Q: What does LDA give for lithium thioindate (LiInS2) in No. 156?
A: The volume per atom is 22 Å³/atom.
When LiInS2 (Pna21) is measured, the volume is 22.43 Å³/atom (diffraction).

Task: estimate the revPBE result for TiBiAl2O6 in No. 146 (remark: doubtful: it includes the strain energy of another functional's geometry).
Answer: formation energy from the elements -2.2 eV per atom

Task: estimate the PET-OMat-S (machine-learned potential) result for potassium iron(II) fluoride (KFeF3) in No. 123.
Answer: volume per atom 15 Å³/atom
When KFeF3 (Pm-3m) is measured, the volume is 13.98 Å³/atom (diffraction).

Task: estimate the revPBE result for a sheet of SbAsN2.
Answer: VBM depth below vacuum 4.7 eV

Q: What does LDA give for Mg2CdZnO4 in No. 156?
A: The volume per atom is 13 Å³/atom.

Task: estimate the PBEsol result for GeSiO4 in P321 (-2% biaxial strain in the (0001) plane).
Answer: volume per atom 16 Å³/atom

Q: What does PBEsol give for scandium aluminate perovskite ((010)-plane biaxial strain: +0.75%)?
A: The ΔE vs. the undeformed cell is 1.225 meV/atom and the average of the two in-plane principal stresses (tension taken as positive) is 3.074 GPa.

Task: estimate the PET-OMat-S (machine-learned potential) result for SnSi5C6 in P3m1.
Answer: bulk modulus B_0 183 GPa

Q: What does SevenNet-l3i5 (machine-learned potential) give for LiRu2Tl in I4/mmm?
A: The softest optical mode frequency at q = 0 (negative if unstable) is -53.79 1/cm.

Q: What does MACE-MPA-0 (machine-learned potential) give for wurtzite BP in P63mc (-1.5% uniaxial strain along [11-20])?
A: The softest optical mode frequency at q = 0 (negative if unstable) is 191.8 1/cm.

Q: What does WC give for BaCd2P2 in No. 164 ((11-20)-plane biaxial strain: +1%)?
A: The hole effective mass m_h* harmonically averaged over directions is 0.117 m0.

Task: estimate the HSE06 result for cadmium chromium selenide spinel.
Answer: calculated band gap E_g 1.1 eV
In experiments on CdCr2Se4 (Fd-3m), the optical gap is 1.35 eV (spinel, 190 K, optical absorption edge).

Q: What does rev-vdW-DF2 give for CrFeCl4 in No. 8 ((001) biaxial strain, ε_∥ = +2.4%, ε_⊥ = 0)?
A: The magnetic moment is 1.3 μ_B/atom.

Q: What does SevenNet-l3i5 (machine-learned potential) give for InCu3O2 in No. 166?
A: The formation energy from the elements is -0.5 eV per atom.

Q: What does LDA give for NiZnSn2 in P-3m1 (at 2.5 GPa)?
A: The softest optical mode frequency at q = 0 (negative if unstable) is 129.9 1/cm.

Task: estimate the BLYP result for CuCrTiS4 in No. 46.
Answer: magnetic moment 0.4 μ_B/atom

Q: What does PBEsol give for Mg2LaSbO6 in R-3?
A: The volume per atom is 13 Å³/atom.

Task: estimate the LDA result for AgCu2Sn in No. 187 ((0001)-plane biaxial strain: -1.6%).
Answer: electronic DOS in a window of about ±0.2 eV centered on the Fermi energy 0.431 states/eV per atom, Fermi velocity averaged over the Fermi surface 9.338 10⁵ m/s, ΔE vs. the undeformed cell 4.551 meV/atom and average of the two in-plane principal stresses (tension taken as positive) -2.679 GPa

Task: estimate the HSE06+D3(BJ) result for GeSSe in No. 5 (C2-type ordering).
Answer: calculated band gap E_g 2.6 eV

Q: What does vdW-DF2 give for magnesium zirconate (MgZrO3) in No. 8?
A: The calculated band gap E_g is 2.8 eV.

Task: estimate the PBE result for PbSnTe2 in No. 51 ((001)-plane biaxial strain: -1%) (remark: doubtful).
Answer: electronic DOS in a window of about ±0.2 eV centered on the Fermi energy 0.094 states/eV per atom

Q: What does r²SCAN give for SnSbF in No. 187?
A: The electronic DOS in a window of about ±0.2 eV centered on the Fermi energy is 0.428 states/eV per atom and the Fermi velocity averaged over the Fermi surface is 7.663 10⁵ m/s.

Task: estimate the PBEsol result for InGa4AlN6 in No. 156 ([0001] axis strained uniaxially by -3%).
Answer: hole effective mass m_h* harmonically averaged over directions 0.679 m0, ΔE vs. the undeformed cell 10.98 meV/atom and longitudinal stress in uniaxial tension (+) or compression (−) -9.582 GPa

Q: What does PBEsol give for boron suboxide (B6O) in No. 166 (under uniaxial strain of -4.5% in the [0001] direction, other dimensions fixed)?
A: The effective mass of electrons is 0.34 m0.

Q: What does PBEsol give for KLaHf2O6 in I-42m (+3% uniaxial strain along [001], other dimensions held)?
A: The mean nearest-neighbor separation is 2.204 Å, the min. K–1NN distance is 2.818 Å and the maximum first-shell bond length around potassium is 3.561 Å.

Task: estimate the r2SCAN+rVV10 result for PbTeO3 in P21/m (+1% uniaxial strain along [010]).
Answer: hole effective mass m_h* harmonically averaged over directions 2.917 m0, ΔE vs. the undeformed cell 0.314 meV/atom and longitudinal stress in uniaxial tension (+) or compression (−) 0.643 GPa

Task: estimate the PBEsol+D3(BJ) result for HgZn3Se2Te2 in No. 25.
Answer: hole effective mass m_h* harmonically averaged over directions 0.093 m0

Q: What does LDA give for In2AlAsSb2 in No. 44 ((001)-plane biaxial strain: -1.5%)?
A: The ΔE vs. the undeformed cell is 3.257 meV/atom and the average of the two in-plane principal stresses (tension taken as positive) is -1.193 GPa.

Task: estimate the HSE06@PBE result for SnGeSe2 in No. 31.
Answer: calculated smallest direct gap 1.258 eV

Task: estimate the r2SCAN+D3(BJ) result for Mo2SSe3 in No. 31.
Answer: cell length a 3.268 Å, b lattice parameter 5.657 Å, length of lattice vector c 12.86 Å, mass density 6.437 g/cm^3, mean nearest-neighbor separation 2.463 Å and min. S–1NN distance 2.400 Å

Q: What does r²SCAN give for Ga3P2As in P3m1?
A: The volume per atom is 21 Å³/atom.

Task: estimate the rev-vdW-DF2 result for SnGeSeTe in No. 31 ([001] axis strained uniaxially by +2%).
Answer: maximum first-shell bond length around tin 2.838 Å and mean transverse strain ε_trans -0.643 %